Formula & Symmetry & Case & experiment & Method & Remark & Result \\
\hline
Cs5KH4F2 & C2/m & - & - & DFT-PBEsol & - & harmonic average of the effective mass of holes over crystal directions 0.988 m_e; G$_{VRH}$ 8.92 GPa; polycrystalline Young's modulus (Hill) 21.92 GPa; Γ-point frequency of the computational cell's topmost phonon branch 698.0 cm^-1; excess enthalpy over a mechanical mixture of Immm K$_3$H$_2$F and Immm Cs$_3$H$_2$F 10.59 meV/atom; ν$_H$ 0.229 \\
LaScTiIr$_2$ & I-4m2 & (100) slab, film thickness 8.5 Å & - & TM & doubtful: it includes the strain energy of another functional's geometry & γ$_{surf}$ 1.6 J/m^2 \\
Ni$_3$Sb$_2$As$_2$ & P2$_1$/c & (010) slab, film thickness 9.5 Å & - & HISS & doubtful: it includes the strain energy of another functional's geometry & γ$_{surf}$ 0.8 J/m^2 \\
ordered Zr$_{0.5}$Ti$_{0.5}$O$_2$ & P-42$_1$m & (100) slab, film thickness 7.1 Å & bulk Zr0.5Ti0.5O2 (alloy, Pbcn): band gap = 3.65 eV (diffuse reflectance at room temperature) & HSE12 & - & calculated lowest direct bandgap 4.845 eV \\
BaLaPd$_2$Sb$_2$ & P-3m1 & substitutional Bi on the Sb site (Bi$_{\mathrm{Sb}}$), 1 out of 8 & - & hybrid DFT (HSE06) & - & energy of substitution 0.6 eV \\
MoCuAl$_4$ & P4/mmm & substitutional W on the Mo site (W$_{\mathrm{Mo}}$), 1 out of 4 & - & HSE03 & - & DOS within ~0.4 eV of E$_F$ 0.414 states/eV per atom \\
ordered Mg$_{0.125}$Cd$_{0.375}$Hg$_{0.5}$Te & Pmm2 & - & - & DFT-PBEsol & - & calculated HOMO-LUMO gap 0.000 eV \\
BaGa & R-3m & neutral Ba self-interstitial (Ba$_{\mathrm{i}}$), 28-atom supercell & - & DFT-PBEsol & - & calculated HOMO-LUMO gap 0.000 eV \\
L10 TaIr & - & neutral Ta antisite on the Ir site (Ta$_{\mathrm{Ir}}$), 32-atom supercell & - & DFT-PBEsol & - & DOS within ~0.4 eV of E$_F$ 0.689 states/eV per atom \\
Ba$_2$Zr$_3$O$_8$ & C2/m & neutral Li interstitial defect (Li$_{\mathrm{i}}$), 26-atom supercell & - & AM05 & doubtful & net magnetic moment of the simulation cell (spin only) 0.012 μB; largest atomic spin magnetic moment 0.002 μB \\
Zr2Ni4ZnAl & P-3m1 & (10-10) surface, 7.0 Å film & - & DFT-PBEsol & - & DOS within ~0.2 eV of E$_F$ 0.666 states/eV per atom \\
Ta2RuFe3 & P63/mmc & neutral Ru-on-Fe antisite, 36-atom cell, from the pure elements & - & hybrid DFT (HSE06) & doubtful: it includes the strain energy of another functional's geometry & E$_f$ -0.2 eV \\